Computed values

Formula, Space group, Case, Method, Remark, Result, measured
tetragonal PdNi₂Si, No. 123, -, DFT (r2SCAN), -, formation energy from the elements -0.3 eV/atom, -
NaNb3O8, P21/c, -, "r2SCAN, Reuss's bound at 300 K", -, r2SCAN Reuss-averaged bulk modulus at 300 K 98.4 GPa, -
rock-salt HfN, Fm-3m, spin-orbit: if heavy, "Ziman's formula (on r2SCAN's electron-phonon coupling, with PBEsol's spin-orbit correction)", -, "d ln ρe-ph/dT at T = 300 K (r2SCAN, SOC-corrected where applicable) 0.399 % per K", -
(041) orthorhombic In₅Au₃La₂ surface, No. 36, -, DFT (r2SCAN), -, surface energy per unit area 0.9 J m-2, -
monoclinic GaTb₃Te₂, No. 12, -, DFT (r2SCAN), -, K0 59 GPa, -
(102) tetragonal Ga₂GeS surface, No. 122, -, DFT (r2SCAN), -, surface energy per unit area 0.7 J m-2, -
orthorhombic silicon monoselenide, No. 36, -, r2SCAN+D4, -, "r2SCAN phonon thermal conductivity in the a direction at 300 K from Boltzmann transport theory 15.20 W/mK; κ_lat,b (300 K, BTE, r2SCAN) 1.16 W/mK; r2SCAN BTE lattice thermal conductivity along c at 300 K 13.91 W/mK; four-phonon scattering fraction for heat-carrying modes at 300 K from the Boltzmann transport equation with r2SCAN 16.6 %; κ-weighted median phonon MFP (r2SCAN, BTE, 300 K) 22.6 nm; κL (avg., isotopically pure, 300 K, r2SCAN-BTE) 10.45 W/mK", -
(010) monoclinic ordered Ba₀.₄Sr₀.₄Ca₀.₂TiO₃ surface, No. 6, -, DFT (r2SCAN), -, surface energy per unit area 1.2 J m-2, -
monoclinic Fe₂Mn₅, No. 15, -, DFT (r2SCAN), -, mean atomic volume 13 Å³ per atom, -
rhombohedral magnesium hafnate, No. 161, -, DFT (r2SCAN), -, low-frequency dielectric constant 16, -
(011̄1) trigonal Co₃Fe₂Ge surface, No. 164, -, DFT (r2SCAN), -, surface energy per unit area 2.4 J m-2, -
CsCl-type tin(II) telluride, -, -, r2SCAN+rVV10, -, density ρ 7.12 g cm⁻³; signed distance to the hull of all other phases (positive above) 286 meV per atom; atomisation energy per atom 2.95 eV/atom; electronic density of states at the Fermi level N(EF) 0.65 per eV per atom, "SnTe (Fm-3m): cohesive energy 2.94 eV per atom (heats of formation); SnTe (cubic, Fm-3m): density 6.45 g/cm³"
(0001) GaTa₂C MAX phase surface, No. 194, -, DFT (r2SCAN), -, surface energy per unit area 2.5 J m-2, -
(100) cubic RhMgSb surface, No. 216, -, DFT (r2SCAN), -, surface energy per unit area 1.2 J m-2, -
trigonal K₃ScB₂O₆, No. 164, -, r2SCAN0, -, theoretical band gap Eg 5.5 eV, -
NaPb3O6, R3, (0001) surface, r2SCAN+rVV10, -, surface energy per unit area 0.4 J m-2, -
stillwellite-type barium borophosphate, -, -, PBE0, -, formation energy from the elements -2.8 eV/atom, -
tetragonal Sc₂CdO₂, No. 139, -, linear response in r2SCAN, -, EPC constant λ 0.28, -
YAu2Zn3, P6/mmm, -, DFT (r2SCAN), -, modulus of rigidity 47 GPa; modulus of elasticity 124 GPa, -
triclinic Ag₃RbTe₂, No. 2, -, r2SCAN+rVV10, -, mean atomic volume 28 Å³ per atom, Ag3RbTe2 (C2/m): volume 28.47 Å³/atom (diffraction)
cubic In₂MgPm, No. 225, -, r2SCAN+rVV10, -, K0 55 GPa, -
monoclinic VP₂O₇, No. 4, -, r2SCAN+DMFT at 600 K with no U on the anions, -, photon energy at which an insulator's DMFT absorption coefficient reaches 5 μm⁻¹ 2.8 eV; solar absorptance αs of the 200 nm insulating film (DMFT) 17 %; DMFT absorption coefficient at 633 nm 0.2 per μm; DMFT-calculated reflectivity R at λ = 633 nm 10 %, -
chromium vanadate-III, -, temperature: 300, Boltzmann equation in the hybrid HSE06, without scattering by spins, "average κL at 300 K (HSE06, BTE) 28.35 W/mK; HSE06 Boltzmann-transport lattice thermal conductivity κl along the poorest-conducting direction at 300 K 26.73 W/mK; anisotropy factor κ_lat(max)/κ_lat(min) at T = 300 K from the BTE with the HSE06 hybrid functional 1.12", -
orthorhombic manganese chromate, No. 63, -, r2SCAN+U, -, max. atomic moment 4.06 Bohr magnetons; magnetization 0.77 T; E(lowest non-FM order) − E(FM) 2 meV per magnetic atom, "Mn0.5Cr0.5O2 (alloy, orthorhombically distorted rutile, CaCl2 type, Pnnm): saturation moment per atom 0.107 μB"